First-principles data

Cu3SbSe4 (space group I-42m) was studied in HSE06, where its calculated band gap equals 0.00 eV. In the lab, it shows a band gap of 0.31 eV.
Within HSE06, BiAlSe2 (space group R-3m, no. 166) is found to have a calculated band gap of 0.00 eV.